DFT-PBEsol run on AlLiPI [P6_3mc], biaxially strained by -2% in the (0001) plane finished: lattice constant a = 4.166 Å, lattice constant c = 13.27 Å, density = 3.193 g/cm³, mean distance to the nearest neighbour = 2.404 Å, shortest distance from Li to its first shell of neighbours = 2.410 Å, longest distance from Li to its first shell of neighbours = 2.410 Å
DFT-r2SCAN run on AlZr2 [I4/mcm], biaxially strained by +0.5% in the (001) plane finished: lattice constant a = 6.852 Å, lattice constant c = 5.394 Å, density = 5.492 g/cm³, mean distance to the nearest neighbour = 2.854 Å, shortest distance from Zr to its first shell of neighbours = 2.932 Å, longest distance from Zr to its first shell of neighbours = 2.938 Å [expt.: unstrained AlZr2 (I4/mcm): a = 6.854, c = 5.501 Å (powder, X-ray diffraction); unstrained AlZr2 (phase not stated): density = 5.654 g/cm³ (X-ray density)]
PBE+D3(BJ) run on Sn4S7Se [Cm] finished: lattice constant a = 13.30 Å, lattice constant b = 3.690 Å, lattice constant c = 12.77 Å, density = 4.696 g/cm³, mean distance to the nearest neighbour = 2.590 Å, β of the conventional cell = 118.6 °
DFT-PBEsol run on AlGaSc2O6 [R3], at 2.5 GPa finished: lattice constant a = 5.107 Å, lattice constant c = 13.37 Å, density = 4.661 g/cm³, mean distance to the nearest neighbour = 1.930 Å, shortest distance from Al to its first shell of neighbours = 1.873 Å, longest distance from Al to its first shell of neighbours = 1.970 Å
DFT-PBE run on 18R-ZnS, initial space group R3m, form 1 finished: lattice constant a = 3.849 Å, lattice constant c = 56.64 Å, density = 4.008 g/cm³, mean distance to the nearest neighbour = 2.357 Å, shortest distance from Zn to another atom = 2.357 Å [expt.: a = 3.82, c = 65.52 Å (21R); ZnS (wurtzite, P63mc): density = 4.1 g/cm³ (300 K)]
DFT-PBE run on In6Mn6Dy [Immm] finished: lattice constant a = 5.468 Å, lattice constant b = 9.415 Å, lattice constant c = 9.445 Å
DFT-PBEsol run on Zn2SeTe [R3m] finished: lattice constant a = 4.139 Å, lattice constant c = 20.26 Å, density = 5.591 g/cm³, mean distance to the nearest neighbour = 2.487 Å
DFT-r2SCAN run on Si3GeN4SeO [P1], biaxially strained by +0.75% in the (100) plane finished: lattice constant a = 4.875 Å, lattice constant b = 5.571 Å, lattice constant c = 5.595 Å, density = 3.875 g/cm³, mean distance to the nearest neighbour = 1.770 Å, shortest distance from Se to its first shell of neighbours = 2.241 Å
DFT-PBEsol run on CdIn2S4 [Fd-3m] finished: lattice constant a = 10.86 Å, density = 4.883 g/cm³, mean distance to the nearest neighbour = 2.552 Å [expt.: a = 10.797 Å, density = 4.934 g/cm³ (spinel, calculated from X-ray cell)]
DFT-PBEsol run on ZnMg2O3 [P-3m1], biaxially strained by +2% in the (0001) plane finished: lattice constant a = 3.057 Å, lattice constant c = 7.231 Å, density = 4.598 g/cm³, mean distance to the nearest neighbour = 2.128 Å, shortest distance from Mg to its first shell of neighbours = 2.119 Å, longest distance from Mg to its first shell of neighbours = 2.137 Å
DFT-PBE run on LiCu2P2 [I4/mmm] finished: lattice constant a = 3.898 Å, lattice constant c = 9.521 Å, density = 4.500 g/cm³, mean distance to the nearest neighbour = 2.392 Å, shortest distance from Cu to its first shell of neighbours = 2.344 Å, longest distance from Cu to its first shell of neighbours = 2.344 Å [expt.: a = 3.887, c = 9.55 Å (diffraction)]
DFT-PBE run on Hf2TiCrN4 [P2/m] finished: lattice constant a = 5.268 Å, lattice constant b = 3.135 Å, lattice constant c = 5.424 Å, density = 10.12 g/cm³, mean distance to the nearest neighbour = 2.171 Å, β of the conventional cell = 110.2 °
PBE+U run on Nb3Co2K3O12 [P-62m] finished: lattice constant a = 9.615 Å, lattice constant c = 3.960 Å
DFT-PBEsol run on AlIn4P2As3 [C2] finished: lattice constant a = 13.19 Å, lattice constant b = 5.918 Å, lattice constant c = 9.342 Å, density = 4.965 g/cm³, mean distance to the nearest neighbour = 2.490 Å, β of the conventional cell = 134.8 °
DFT-PBE run on In9ScLu2 [P-3m1], biaxially strained by -2.4% in the (11-20) plane finished: lattice constant a = 6.399 Å, lattice constant c = 7.808 Å, density = 8.365 g/cm³, mean distance to the nearest neighbour = 3.165 Å, shortest distance from In to its first shell of neighbours = 3.146 Å, longest distance from In to its first shell of neighbours = 3.347 Å
DFT-PBE run on monoclinic AlGaO3, biaxially strained by +2.4% in the (010) plane finished: lattice constant a = 12.46 Å, lattice constant b = 2.961 Å, lattice constant c = 5.924 Å, density = 4.539 g/cm³, mean distance to the nearest neighbour = 1.889 Å, shortest distance from Al to its first shell of neighbours = 1.907 Å
DFT-r2SCAN run on CsSnIBr2 [P4/mmm] finished: lattice constant a = 5.846 Å, lattice constant c = 6.258 Å, density = 4.179 g/cm³, mean distance to the nearest neighbour = 3.206 Å, shortest distance from Sn to its first shell of neighbours = 2.923 Å, longest distance from Sn to its first shell of neighbours = 3.129 Å
DFT-PBE run on AlGaCu2S4 [I-4], biaxially strained by +0.75% in the (001) plane finished: lattice constant a = 5.413 Å, lattice constant c = 10.53 Å, density = 3.789 g/cm³, mean distance to the nearest neighbour = 2.307 Å, shortest distance from S to its first shell of neighbours = 2.291 Å, longest distance from S to its first shell of neighbours = 2.338 Å
DFT-PBEsol run on Nb2WV2C5 [R-3m], biaxially strained by -2% in the (0001) plane finished: lattice constant a = 2.989 Å, lattice constant c = 37.82 Å, density = 9.048 g/cm³, mean distance to the nearest neighbour = 2.116 Å, shortest distance from C to its first shell of neighbours = 2.064 Å, longest distance from C to its first shell of neighbours = 2.204 Å
rev-vdW-DF2 run on Ge2SSe [Pmn2_1] finished: lattice constant a = 3.788 Å, lattice constant b = 10.81 Å, lattice constant c = 4.353 Å, density = 4.774 g/cm³, mean distance to the nearest neighbour = 2.514 Å
DFT-PBEsol run on VMg4N4 [P-43m], ↑↓↑↓ spin stacking of (001) planes finished: lattice constant a = 4.776 Å, density = 3.112 g/cm³, mean distance to the nearest neighbour = 2.043 Å
DFT-PBE run on Zr5C2N3 [R-3m] finished: lattice constant a = 3.287 Å, lattice constant c = 40.18 Å, density = 6.920 g/cm³, mean distance to the nearest neighbour = 2.309 Å, shortest distance from N to its first shell of neighbours = 2.293 Å, longest distance from N to its first shell of neighbours = 2.353 Å
DFT-PBEsol run on fcc Pd finished: lattice constant a = 3.877 Å, density = 12.13 g/cm³, mean distance to the nearest neighbour = 2.741 Å, shortest distance from Pd to its first shell of neighbours = 2.741 Å, longest distance from Pd to its first shell of neighbours = 2.741 Å [expt.: a = 3.89 Å (cubic), density = 11.99 g/cm³ (initial density of shock-compression samples)]
PBE+U run on Fe17Gd2B3 [R-3m] finished: lattice constant a = 8.744 Å, lattice constant c = 12.50 Å
PBE+D3(BJ) run on BiSbTe2 [P3m1], biaxially strained by +1.2% in the (0001) plane finished: lattice constant a = 4.413 Å, lattice constant c = 23.27 Å, density = 7.438 g/cm³, mean distance to the nearest neighbour = 3.071 Å, shortest distance from Te to its first shell of neighbours = 3.024 Å, longest distance from Te to its first shell of neighbours = 3.401 Å
DFT-PBEsol run on Ni5CoFe2 [Pmmm], biaxially strained by -2.4% in the (100) plane finished: lattice constant a = 3.564 Å, lattice constant b = 3.439 Å, lattice constant c = 6.766 Å, density = 9.293 g/cm³, mean distance to the nearest neighbour = 2.408 Å, shortest distance from Fe to its first shell of neighbours = 2.401 Å
DFT-PBEsol run on Zn2Cd3S3Se2 [Cm] finished: lattice constant a = 13.49 Å, lattice constant b = 4.047 Å, lattice constant c = 9.943 Å, density = 5.069 g/cm³, mean distance to the nearest neighbour = 2.408 Å, β of the conventional cell = 119.3 °
DFT-PBE run on Pb2NbZrO6 [P4/mmm], -4.5% biaxial strain in the (001) plane finished: lattice constant a = 3.950 Å, lattice constant c = 8.572 Å, density = 8.624 g/cm³, mean distance to the nearest neighbour = 2.162 Å, shortest distance from O to its first shell of neighbours = 1.975 Å, longest distance from O to its first shell of neighbours = 2.193 Å
DFT-PBE run on Zr2SrBaO6 [Amm2] finished: lattice constant a = 8.385 Å, lattice constant b = 5.931 Å, lattice constant c = 5.940 Å, density = 5.660 g/cm³, mean distance to the nearest neighbour = 2.236 Å
DFT (LDA) run on Hf2ZrTi2N5 [R3m] finished: lattice constant a = 3.092 Å, lattice constant c = 37.78 Å, density = 9.779 g/cm³, mean distance to the nearest neighbour = 2.170 Å, shortest distance from Hf to its first shell of neighbours = 2.198 Å, longest distance from Hf to its first shell of neighbours = 2.224 Å
DFT-r2SCAN run on SnGe3 [P3m1] finished: lattice constant a = 4.162 Å, lattice constant c = 6.882 Å, density = 5.416 g/cm³, mean distance to the nearest neighbour = 2.515 Å
DFT-PBE run on FeMn2As3 [Pm] finished: lattice constant a = 5.387 Å, lattice constant b = 3.468 Å, lattice constant c = 18.02 Å, β of the conventional cell = 90.20 °